Computed values

- rhombohedral Ag1 Au3 O2 (space group R-3m): AM05 bulk modulus 87 GPa
- monoclinic Lu1 Nb1 O4 (space group P21): SCAN formation energy -3.42 eV per atom
- cubic La1 Nb1 O3 (space group Pm-3m): SevenNet-l3i5 (machine-learned potential) (remark: without LO-TO splitting) highest zone-center phonon frequency 664 cm⁻¹
- trigonal Br1 I2 Na3 (space group P-3m1): GGA-PBE density 3.449 g/cm³, mean distance to the nearest neighbour 3.162 Å, lattice constant a 4.505 Å, lattice constant c 11.03 Å, mean distance from the Na site to its 6 nearest neighbours 3.187 Å
- hexagonal Al1 C2 Cd1 Zr4 (space group P-6m2): GGA-PBE density of states within about 0.2 eV of the Fermi level 0.583 states/eV per atom
- Ru2CoNiAl4 (space group Cmmm), -1% biaxial strain in the (001) plane: SCAN computed band gap 0.00 eV
- tetragonal Cd1 Cu2 O4 (space group I41/a): DFT-LDA density 6.994 g/cm³, mean distance to the nearest neighbour 1.892 Å, lattice constant a 5.572 Å, lattice constant c 9.284 Å, shortest distance from Cu to another atom 1.814 Å
- trigonal Cl3 I3 In1 Sb1 (space group P3): PBE+D3(BJ) (remark: doubtful) mean electron effective mass 0.71 electron masses
- monoclinic Co1 Fe2 Mn1 Ni8 (space group C2/m): GGA-PBEsol density of states within about 0.4 eV of the Fermi level 0.865 states/eV per atom, spin polarisation near the Fermi level -41.36 %, largest spin moment on one atom 3.086 μB
- hexagonal Te1 Y1 (space group P-6m2): PET-OMAD-S (machine-learned potential) volume 28.3 Å³ per atom [expt.: Te1 Y1 (Fm-3m): volume = 28.30 Å³/atom (diffraction)]
- orthorhombic O5 Ta2 (space group Pmmn): RPBE computed band gap 2.27 eV [expt.: O5 Ta2 (phase not stated): band gap = 3.9 eV]
- HfZrSi2O8 (space group I-4m2), at 6 GPa: MACE-MPA-0 (machine-learned potential) lowest optical phonon at the zone centre (negative if imaginary) 130.0 cm⁻¹
- cubic BaZrO3 (space group Pm-3m), uniaxially strained by -2.4% along [110]: r²SCAN computed band gap 3.53 eV [expt.: unstrained BaZrO3 (cubic perovskite, Pm-3m): band gap = 5.33 eV]
- orthorhombic ordered Si0.25Ge0.75O2 (space group Immm): GW (G0W0@PBE) computed smallest direct gap 4.046 eV
- orthorhombic Hf2 O6 Pb1 Sn1 (space group Amm2), under biaxial strain of +2% in the (010) plane: DFT-LDA hole mass (harmonic mean over directions) 0.596 m_e, energy relative to the unstrained cell 7.649 meV/atom, mean in-plane stress, positive in tension 4.626 GPa
- Co4NiSi10 (space group I4/mmm): r²SCAN density of states within about 0.4 eV of the Fermi level 0.259 states/eV per atom